formula & symmetry & expt. & theory & remark & computed bandgap [eV] \\
\hline
C$_9$H$_{10}$ClNO$_3$ & Cc & - & r²SCAN+rVV10 & - & 4.16 \\
IrCsHF$_6$ & P1 & - & DFT-HSE06 & - & 2.25 \\
Ga$_2$Ba$_5$Se$_8$ & Cmce & - & DFT-HSE06 & - & 2.86 \\
Rh2AuIn & P4/mmm & - & DFT-r2SCAN & - & 0.00 \\
Sc$_3$CeLi$_4$S$_8$ & R$\bar{3}$m & - & DFT-HSE06 & - & 2.01 \\
AlBiSbO$_6$ & P$\bar{3}$1c & - & DFT-HSE06 & - & 0.00 \\
RuPdAg$_2$F$_8$ & P$\bar{1}$ & - & DFT-r2SCAN & - & 0.72 \\
FrRb2Au3P2 & R-3m & - & r²SCAN+rVV10 & - & 1.44 \\
ScCo2P2 & I4/mmm & - & DFT-r2SCAN & - & 0.00 \\
HfBiSr$_2$O$_6$ & P2$_1$/c & - & DFT-r2SCAN & - & 0.00 \\
IrYSi & Pnma & band gap = 0 eV (a metal, no gap) & DFT-r2SCAN & - & 0.00 \\
PmNa$_3$Cl$_6$ & R3 & - & DFT-HSE06 & 4f levels left out & 6.53 \\
Zn$_2$SrBaO$_2$Se$_2$ & P3m1 & - & DFT-HSE06 & - & 3.14 \\
ZrCo$_4$Cu$_3$O$_{12}$ & Immm & - & r²SCAN+U & - & 0.00 \\
RhTi$_3$N & Cmcm & - & DFT-r2SCAN & - & 0.00 \\
ZrNpScO$_6$ & P4$_2$nm & - & DFT-HSE06 & - & 3.16 \\
Cu$_2$O$_3$ & Cmmm & - & DFT-HSE06 & - & 0.00 \\
UBaCsCl$_6$ & P$\bar{3}$1c & - & r²SCAN+U & - & 2.57 \\
Mg$_3$CaGe$_2$ & C2/m & - & DFT-HSE06 & - & 0.00 \\
Sn$_2$Zr$_5$C$_3$ & R$\bar{3}$m & - & DFT-r2SCAN & - & 0.00 \\
LaScAg2 & P4/mmm & - & DFT-r2SCAN & - & 0.00 \\
CeCsTe$_2$ & R$\bar{3}$m & - & r²SCAN+rVV10 & - & 1.01 \\
BeO$_2$H$_2$ & P4$_1$2$_1$2 & - & DFT-r2SCAN & - & 6.21 \\
GaPO4 & Cc & GaPO4 (P3121): band gap = 7.1 eV & DFT-r2SCAN & - & 5.30 \\